When Ni [#225] is calculated with PBE, the elastic stiffness constant C12 is 157.5 GPa, the elastic stiffness constant C44 is 129.2 GPa, the largest atomic spin magnetic moment is 0.657 μ_B, the Hill-averaged Poisson ratio is 0.295, the vL (polycrystal) is 5.972 km/s and the transverse wave speed cT in a polycrystalline solid is 3.221 km/s. Experiment gives Ni (Fm-3m) a C12 of 154.9 GPa (single crystal, 300 K), a C44 of 118 GPa (fcc, single crystal), an ordered moment of 0.62 μB (for Ni, neutron scattering), a Poisson's ratio of 0.31 (fcc, 298 K), a longitudinal speed of sound of 5608 m/s, or 5.608 km/s (293 K, unmagnetised, soft) and a transverse speed of sound of 2990 m/s (polycrystal, unmagnetized).
When Co [Fm-3m] is calculated with LDA, the elastic stiffness constant C12 is 212.4 GPa, the elastic stiffness constant C44 is 181.5 GPa, the largest atomic spin magnetic moment is 1.571 μ_B, the Hill-averaged Poisson ratio is 0.292, the vL (polycrystal) is 6.660 km/s and the transverse wave speed cT in a polycrystalline solid is 3.608 km/s. In experiments on Co (Fm-3m), the C12 is 160 GPa (298 K), the C44 is 92 GPa (298 K) and the Poisson's ratio is 0.337 (β (fcc), 298 K). In experiments on Co (P63/mmc), the longitudinal speed of sound is 5.88 km/s (293 K) and the transverse speed of sound is 3.04 km/s (polycrystal). In experiments on Co (cubic close-packed (fcc), nanocrystalline, Fm-3m), the ordered moment is 1.8 μB (film, 21.6 nm, for Co, 300 K, SQUID magnetometry).